compound & symmetry & system & method & remark & result & measured \\
\hline
cubic Ca$_2$AgAs & Fm-3m & - & PBEsol & - & lowest ω$_{opt}$(Γ) (< 0 if imaginary) 74.04 1/cm & - \\
WMoRu5Ag & Amm2 & - & AM05 & - & DOS near E$_F$ (about ±0.2 eV) 0.800 states/eV per atom & - \\
trigonal dititanium nitride & P-3m1 & - & BEEF-vdW & - & E$_{form}$ -1.22 eV atom⁻¹ & Ti2N (P42/mnm): formation enthalpy = -397.4 kJ/mol (handbook value quoted as experimental) \\
EuC2 & I4/mmm & +3% biaxial strain in the (001) plane & HSE06 & - & maximum local spin moment 6.881 μB; E(ε) − E(0) 10.48 meV atom⁻¹; average in-plane stress (σ$_{xx}$ + σ$_{yy}$)/2 (tensile > 0) 2.848 GPa & - \\
rhombohedral SrSc$_2$SnO$_6$ & R3 & under 4 GPa & PBEsol & without LO-TO splitting & top zone-centre optical mode 691 1/cm & - \\
orthorhombic TaPt$_2$Cu & Pmmm & - & EAM (force field) & - & G$_H$ 42.10 GPa; modulus of elasticity (Hill average) 118.2 GPa; VRH Poisson's ratio 0.404; polycrystalline P-wave velocity 3.811 km s⁻¹; transverse sound velocity v$_t$ of the polycrystalline aggregate 1.528 km s⁻¹; Debye temperature (elastic) 210.8 K & - \\
triclinic AuSeH & P-1 & - & HSE06+D3(BJ) & - & lowest ω$_{opt}$(Γ) (< 0 if imaginary) -35.58 1/cm & - \\
rhombohedral GaAl$_3$As$_3$Bi & R3m & - & GFN1-xTB (tight binding) & - & C44 13.54 GPa; VRH Poisson's ratio 0.381; polycrystalline P-wave velocity 3.712 km s⁻¹; transverse sound velocity v$_t$ of the polycrystalline aggregate 1.630 km s⁻¹; Debye temperature (elastic) 185.6 K & - \\